First-principles data

Nb7Co6 in R-3m, -1.5% biaxial strain in the (0001) plane by PET-OMat-S (machine-learned potential) → volume 14.2 Å³ per atom
In2GaP3 in P3m1 by GLLB-SC → hole mass (harmonic mean over directions) 0.203 m_e
chalcopyrite LiInS2 in I-42d by PET-OMat-S (machine-learned potential) → lowest optical phonon at the zone centre (negative if imaginary) 88.33 cm⁻¹
Ag2Cu3NiSn2 in Pm, -4.5% uniaxial strain along [010], other dimensions held by PBE → density of states within about 0.2 eV of the Fermi level 0.393 states/eV per atom, energy relative to the unstrained cell 18.64 meV/atom, uniaxial stress, positive in tension -8.688 GPa
tetragonal YOCl in P4/nmm, +1.5% biaxial strain in the (110) plane by PET-OMat-S+D3(BJ) (machine-learned potential) → energy relative to the unstrained cell 3.845 meV/atom, mean in-plane stress, positive in tension 2.377 GPa
Ti3Nb3Al2C4 in P3m1, +1.5% biaxial strain in the (0001) plane by PBE → density of states within about 0.4 eV of the Fermi level 0.329 states/eV per atom
B2 MgTl by AM05+SOC → density of states within about 0.2 eV of the Fermi level 0.373 states/eV per atom, mean Fermi velocity 12.22 10⁵ m/s
ordered Hf0.75Zr0.25O2 in I-42m, (100) in-plane biaxial strain of +3% by PBE → lattice constant c 10.82 Å, density 8.734 g/cm³, mean distance to the nearest neighbour 2.072 Å, shortest distance from Zr to its first shell of neighbours 2.082 Å, longest distance from Zr to its first shell of neighbours 2.082 Å, strain normal to the (100) plane -1.028 %
Ga5AlP5As in Cm by PBE+D3(BJ) → computed band gap 0.60 eV
Fe2Au3Ni3 in Pmmm by PBEsol → density 13.73 g/cm³, mean distance to the nearest neighbour 2.596 Å, lattice constant a 3.734 Å, lattice constant b 3.833 Å, lattice constant c 7.423 Å, mean distance from the Au site to its 12 nearest neighbours 2.673 Å
RbNbO3 (rubidium niobate) in P4mm by PBEsol → volume 16.0 Å³ per atom [measured: RbNbO3 (P-1): volume = 17.27 Å³/atom (diffraction)]
NbTiO4 in Pmn21, using the NbWO4 cell parameters by r2SCAN+rVV10 → density of states within about 0.4 eV of the Fermi level 0.219 states/eV per atom
PbCdS2 in R-3m by PET-MAD-S 1.6 (machine-learned potential) → volume 23.3 Å³ per atom
Zr3Ti3MoN7 in Cm by PBE → volume 10.8 Å³ per atom
InGa7Se4S4 in Cm, uniaxial strain ∥ [010]: +2%, transverse dimensions constant by PBE+D3(BJ) → energy relative to the unstrained cell 2.440 meV/atom, uniaxial stress, positive in tension 1.795 GPa
YScAl2N4 in Pmm2, (001) in-plane biaxial strain of -3% by LDA → computed band gap 0.52 eV
Sr2HfZrO6 in Pmma by SevenNet-l3i5 (machine-learned potential) → highest zone-centre vibration of the computed cell 782.8 cm⁻¹, energy relative to the C2/m order 1.028 meV/atom
tetragonal SZO by PBE → volume 14.2 Å³ per atom [measured: SrZrO3 (Pnma): volume = 13.79 Å³/atom (diffraction)]
Fe2AsCl, two-dimensional crystal, -1.6% uniaxial strain along the shortest lattice vector by PBE (remark: doubtful) → work function 5.10 eV
Mg2Hg3Zn3S8 in P3m1, (0001) in-plane biaxial strain of +2% by HSE06@PBE → computed smallest direct gap 1.306 eV
SrCaSn2O6 in Imm2 by r2SCAN → density 5.902 g/cm³, mean distance to the nearest neighbour 2.128 Å, lattice constant a 5.696 Å, lattice constant b 7.990 Å, lattice constant c 5.701 Å, mean distance from the Sn site to its 6 nearest neighbours 2.061 Å
Ge5SiN8 in R-3m, +2.25% biaxial strain in the (11-20) plane by PBE → mean in-plane stress, positive in tension 11.49 GPa
Ge4SSe2Te in Pm by LDA → hole mass (harmonic mean over directions) 0.550 m_e
Sc2GaAlO6 in P-6m2 by PBEsol → elastic constant C13 143.5 GPa, elastic constant C33 294.0 GPa, elastic constant C44 118.6 GPa, Poisson's ratio (Hill average) 0.296, longitudinal speed of sound in a polycrystal 8.605 km/s, transverse speed of sound in a polycrystal 4.632 km/s